Computed values

compound & space group & system & theory & calculated bandgap [eV] & experiment \\
\hline
ordered SnS₀.₅Se₀.₅Te & No. 156 & +2% biaxial strain parallel to (0001), zero out-of-plane strain & r²SCAN-L & 0.00 & - \\
AuS₂ & No. 205 & - & HSE06 hybrid DFT & 0.00 & - \\
PbAl2HfSe6 & R-3 & - & DD-r²SCANH & 2.30 & - \\
InGeI2Br & Cm & - & r2SCAN meta-GGA & 1.75 & - \\
ThCdNAs & No. 166 & - & DFT (PBEsol) & 0.41 & - \\
In₃Al₂P₂Bi₃ & No. 160 & in the In₃Al₂P₂Sb₃ lattice & HSE06 hybrid DFT & 0.00 & - \\
ordered Al₀.₆Ga₀.₄Sb₀.₄As₀.₆ & No. 8 & ε_biax = -0.5% in the (001) plane & HSE06 hybrid DFT & 1.54 & - \\
HfTiNiW3 & R3m & - & HSE06 hybrid DFT & 0.00 & - \\
RbAsS₂ & No. 9 & ε_biax = +1% in the (010) plane & HSE06 hybrid DFT & 2.82 & - \\
ordered Ge₀.₅Si₀.₅C & No. 187 & [11̄00] axis strained uniaxially by +1% & HSE06+D3(BJ) & 2.26 & - \\
BaAuZn2 & R-3m & - & SCAN & 0.00 & - \\
MgYCuAsP & No. 8 & - & HSE12+SOC & 0.93 & - \\
MoMnFeAl & No. 99 & - & PBEsol+SOC & 0.00 & - \\
Hf3Au & Pm-3n & - & DFT-LDA & 0.00 & - \\
Zr₃Mo & No. 71 & - & LDA (VWN) & 0.00 & - \\
PbSnSSe & No. 160 & -3% biaxial strain parallel to (0001), zero out-of-plane strain & B3PW91 & 0.24 & - \\
arsenopyrite FeAsS & - & - & GLLB-SC & 1.15 & band gap 0.78 eV \\
Zn₃STe₂ & No. 164 & - & DFT-LDA & 0.00 & - \\
ZrTiNb2N4 & Pmmm & - & HSE06 hybrid DFT & 0.00 & - \\
Zr₂Ru₃PdSi₃ & No. 38 & - & HSE06 hybrid DFT & 0.00 & - \\
Ca₃Mg₄Ag₂La₃ & No. 44 & - & HISS & 0.00 & - \\
Mg₂SiO₄ & No. 164 & - & DSH & 8.82 & Mg2SiO4 (Pnma): optical gap 8.4 eV (optical absorption and reflectivity) \\
MoCu₃ & No. 25 & - & rev-vdW-DF2 & 0.00 & - \\
Zr2Ta2SiGe & Imma & +2% biaxial strain in the (001) plane & HSE06 hybrid DFT & 0.00 & - \\
WPt2Cu & Cmmm & - & vdW-DF-cx+SOC & 0.00 & - \\
CuSnAsTe & No. 160 & - & HSE12s & 0.00 & - \\
ZnMoN₂ & No. 194 & ε_biax = -1.5% in the (101̄0) plane & LAK & 0.64 & - \\
Zr₆Si₂Al & No. 189 & - & HSE06 hybrid DFT & 0.00 & - \\
Ga₂S₃ & No. 44 & - & PBE0 & 3.32 & Ga2S3 (α): band gap 3.42 eV (77 K, transmission and reflectivity) \\
TiSnTaSe₆ & No. 156 & - & HSE06 hybrid DFT & 0.00 & - \\
ordered Ta₀.₅Nb₀.₅Ru₂Rh & No. 123 & - & DFT (PBEsol) & 0.00 & - \\
FeMn₄ & No. 87 & under an applied pressure of 4 GPa & PBEsol+DMFT & 0.00 & - \\